[r2SCAN meta-GGA] Nb4Cu (#69): lowest optical phonon at the zone centre (negative if imaginary) = 71.13 cm⁻¹
[PET-MAD-S 1.6 (machine-learned potential)] BaCdBiF (#129) (remark: without LO-TO splitting): highest zone-center phonon = 213 cm⁻¹
[WC] Pd6CuNiZn4 (#139): theoretical band gap = 0.0 eV
[RS-DDH+SOC] LaBiIn2O6 (#44): theoretical band gap = 3.8 eV
[HSE06+D3(BJ)] WSSe (#164), biaxial ε∥ = -1.6%, (0001) plane: theoretical band gap = 1.4 eV; vs experiment: WSSe (P3m1): optical gap 1.9 eV (film, 1 layer, 0 K, photoluminescence)
[DFT-LDA] NaO3 (#4), ε_[001] = +1%, uniaxial: density of states within about 0.2 eV of the Fermi level = 1.129 states/eV per atom
[PET-MAD-S 1.6 (machine-learned potential)] BaAg2Al (#166): elastic constant C44 = 12.62 GPa, Poisson's ratio (Hill average) = 0.300, longitudinal speed of sound in a polycrystal = 3.389 km/s, transverse speed of sound in a polycrystal = 1.813 km/s, elastic Debye temperature = 200.3 K
[optB88-vdW] CaSc2Cu3 (P4/mmm) (remark: doubtful: it includes the strain energy of another functional's geometry): formation energy = -0.3 eV per atom
[DFT (PBEsol)] Hf3SiO8 (I-42m): theoretical band gap = 4.5 eV
[SCAN] alpha-Al: volume = 16 Å³ per atom; vs experiment: volume 16.60 Å³/atom (diffraction)
[PBEsol+DMFT] XA-type Fe2CoSi: largest lasting moment of a d shell in the paramagnet = 2.435 μB, largest instantaneous moment of a d shell = 2.671 μB
[DFT (PBEsol)] MgHgSeTe (#8): formation energy = -0.6 eV per atom